[hybrid DFT (HSE06)] Ba2OsBiO6 (space group R-3), Cl substituting for O, 1 in 18 (remark: not the ground state): lattice parameter along the a axis = 6.071 Å, unit-cell parameter c = 15.00 Å, ⟨dNN⟩ at the dopant site = 2.348 Å, volume change per atom = 4.136 %
[DFT (PBEsol)] AsMnRh (space group P6₃mc): lattice parameter along the a axis = 4.026 Å, unit-cell parameter c = 6.303 Å, crystallographic density Dx = 8.738 g/cm3, average nearest-neighbor distance = 2.468 Å, min. internuclear distance = 2.422 Å
[DFT (r2SCAN)] AsCo₃O₈ (space group R3̄m), Bi substituting for As (Bi_As), 1 in 4: lattice parameter along the a axis = 5.585 Å, unit-cell parameter c = 14.16 Å, ⟨dNN⟩ (dopant site, 6-fold coordination) = 2.145 Å, volume change per atom = 3.441 %
[DFT (r2SCAN)] C₄Hf₃Nb (space group Cmmm): lattice parameter along the a axis = 6.504 Å, lattice parameter b = 9.182 Å, unit-cell parameter c = 3.250 Å
[DFT (PBEsol)] CuF₅Hg (space group P1̄), In substituting for Hg (In_Hg), 1 in 4: lattice parameter along the a axis = 3.761 Å, lattice parameter b = 5.294 Å, unit-cell parameter c = 5.465 Å, ⟨dNN⟩ (dopant site, 6-fold coordination) = 2.092 Å, volume change per atom = -1.013 %
[DFT (r2SCAN)] Ag₂BaP₂Sr (space group P3̄m1), Te substituting for P (Te_P), 1 in 8: lattice parameter along the a axis = 4.493 Å, unit-cell parameter c = 8.754 Å, ⟨dNN⟩ (dopant site, 3-fold coordination) = 2.856 Å, volume change per atom = 3.277 %
[r2SCAN+D3(BJ)] La2PbCl2 (space group P-3m1): lattice parameter along the a axis = 4.698 Å, unit-cell parameter c = 8.048 Å
[DFT (r2SCAN)] Mo₂TaTi (space group P4/mmm), Nb substituting for Ta (Nb_Ta), 1 in 8: lattice parameter along the a axis = 4.512 Å, unit-cell parameter c = 3.181 Å, ⟨dNN⟩ (dopant site, 8-fold coordination) = 2.751 Å, volume change per atom = -0.016 %
[DFT (r2SCAN)] C₂NTi₃ (space group C2/m): lattice parameter along the a axis = 5.254 Å, lattice parameter b = 9.120 Å, unit-cell parameter c = 3.035 Å
[DFT (r2SCAN)] Hf₂IrPd (space group C2/m): lattice parameter along the a axis = 13.47 Å, lattice parameter b = 3.244 Å, unit-cell parameter c = 8.810 Å, crystallographic density Dx = 14.92 g/cm3, average nearest-neighbor distance = 2.717 Å, β angle of the conventional unit cell = 130.7 degrees
[DFT (r2SCAN)] Cu₄La₂MgSi₃ (space group C222): lattice parameter along the a axis = 5.898 Å, lattice parameter b = 5.907 Å, unit-cell parameter c = 10.22 Å
[DFT (r2SCAN)] La₂Pd₅Zn₂ (space group P4/mmm), Ba substituting for La (Ba_La) (16-fold site), 1 in 8: lattice parameter along the a axis = 4.286 Å, unit-cell parameter c = 9.349 Å, ⟨dNN⟩ (dopant site, 16-fold coordination) = 3.356 Å, volume change per atom = 1.024 %
[DFT (r2SCAN)] N₇Nb₄Ta₃ (space group Amm2): lattice parameter along the a axis = 2.880 Å, lattice parameter b = 2.946 Å, unit-cell parameter c = 35.73 Å
[DFT (PBEsol)] BrMgSbSe₂, film, in (110) orientation,, about 11 Å thick (on the ordered crystal's own axes): lattice parameter along the a axis = 6.789 Å, lattice parameter b = 9.929 Å, average nearest-neighbor distance = 2.589 Å, vertical distance between the top and bottom atoms = 10.60 Å
[DFT (r2SCAN)] Rh2O3 (space group Pbcn): lattice parameter along the a axis = 7.266 Å, lattice parameter b = 5.183 Å, unit-cell parameter c = 5.389 Å; vs observed: a = 7.243, b = 5.169, c = 5.381 Å (diffraction, on the paper's own axes)
[DFT (r2SCAN)] AgAuCu₄Sn₂ (space group Amm2), Mg substituting for Ag (Mg_Ag), 1 in 4: lattice parameter along the a axis = 4.375 Å, lattice parameter b = 5.925 Å, unit-cell parameter c = 9.739 Å, ⟨dNN⟩ (dopant site, 12-fold coordination) = 2.878 Å, volume change per atom = 0.413 %
[DFT (r2SCAN)] AsMgNaO₄ (space group I4̄), Ge substituting for As (Ge_As), 1 in 5: lattice parameter along the a axis = 5.224 Å, unit-cell parameter c = 7.841 Å, ⟨dNN⟩ (dopant site, 4-fold coordination) = 1.747 Å, volume change per atom = 1.101 %
[DFT (r2SCAN)] Al₂La₂Pd (space group C2/m), Ni substituting for Al (Ni_Al) (4-fold site), 1 in 12: lattice parameter along the a axis = 10.94 Å, lattice parameter b = 4.725 Å, unit-cell parameter c = 10.38 Å, ⟨dNN⟩ (dopant site, 4-fold coordination) = 2.751 Å, volume change per atom = -0.144 %
[r2SCAN+D3(BJ)] Bi₂O₄Sr (space group C2/m): lattice parameter along the a axis = 19.27 Å, lattice parameter b = 4.329 Å, unit-cell parameter c = 6.037 Å; vs observed: a = 19.301, b = 4.356, c = 6.105 Å (X-ray powder diffraction, on the paper's own axes)
[r2SCAN+D3(BJ)] AlGa₇Se₄Te₄ (space group P3m1), Pb substituting for Ga (Pb_Ga) (site 5 of 7), 1 in 21: lattice parameter along the a axis = 3.942 Å, unit-cell parameter c = 33.12 Å, ⟨dNN⟩ (dopant site, 4-fold coordination) = 2.869 Å, volume change per atom = 1.211 %
[DFT (r2SCAN)] PW₃ (space group I4̄2m): lattice parameter along the a axis = 9.823 Å, unit-cell parameter c = 4.822 Å; vs observed: a = 9.858, c = 4.8 Å (α-V3S type)
[hybrid DFT (HSE06)] alpha-O₆SrTa₂, Ru substituting for Ta (Ru_Ta), 1 in 8: lattice parameter along the a axis = 11.01 Å, lattice parameter b = 7.613 Å, unit-cell parameter c = 5.618 Å, ⟨dNN⟩ (dopant site, 6-fold coordination) = 1.942 Å, volume change per atom = -0.812 %
[DFT (r2SCAN)] MoTaW₂ (space group Immm): lattice parameter along the a axis = 3.189 Å, lattice parameter b = 4.492 Å, unit-cell parameter c = 9.079 Å
[DFT (r2SCAN)] MgPt₇ (space group Fm3̄m), Ag substituting for Pt (Ag_Pt) (next to 12 Pt), 1 in 28: lattice parameter along the a axis = 7.878 Å, ⟨dNN⟩ (dopant site, 12-fold coordination) = 2.800 Å, volume change per atom = 0.385 %
[r2SCAN+D3(BJ)] AgNCO (space group P21/m): lattice parameter along the a axis = 3.614 Å, lattice parameter b = 5.841 Å, unit-cell parameter c = 5.768 Å; vs observed: a = 5.474, b = 6.378, c = 3.417 Å (neutron powder diffraction, on the paper's own axes)
[DFT (r2SCAN)] NiAs-type AlAs (space group P63/mmc), Sb substituting for As, 1 in 18: lattice parameter along the a axis = 3.777 Å, unit-cell parameter c = 5.945 Å, ⟨dNN⟩ (dopant site, 6-fold coordination) = 2.771 Å, volume change per atom = 1.646 %
[DFT (r2SCAN)] AlGaHf (space group P4/nmm): lattice parameter along the a axis = 3.861 Å, unit-cell parameter c = 6.973 Å
[DFT (r2SCAN)] Ag₂Al₂Cu₃ (space group C2/m): lattice parameter along the a axis = 9.281 Å, lattice parameter b = 3.011 Å, unit-cell parameter c = 7.009 Å, crystallographic density Dx = 7.829 g/cm3, average nearest-neighbor distance = 2.548 Å, β angle of the conventional unit cell = 94.46 degrees
[DFT (r2SCAN)] GeLa₂MoO₈ (space group I4̄): lattice parameter along the a axis = 5.292 Å, unit-cell parameter c = 11.70 Å
[DFT (r2SCAN)] AgCu8In3 (space group Cm): lattice parameter along the a axis = 8.553 Å, lattice parameter b = 4.938 Å, unit-cell parameter c = 8.658 Å
[hybrid DFT (HSE06)] CaLa₂O₆Zr (space group P2₁/c): lattice parameter along the a axis = 5.779 Å, lattice parameter b = 6.002 Å, unit-cell parameter c = 10.16 Å, crystallographic density Dx = 5.772 g/cm3, average nearest-neighbor distance = 2.171 Å, β angle of the conventional unit cell = 124.5 degrees
[DFT (r2SCAN)] HfGe2 (space group P3212), Ta substituting for Hf, 1 in 9: lattice parameter along the a axis = 5.083 Å, unit-cell parameter c = 6.985 Å, ⟨dNN⟩ (dopant site, 10-fold coordination) = 2.831 Å, volume change per atom = -1.129 %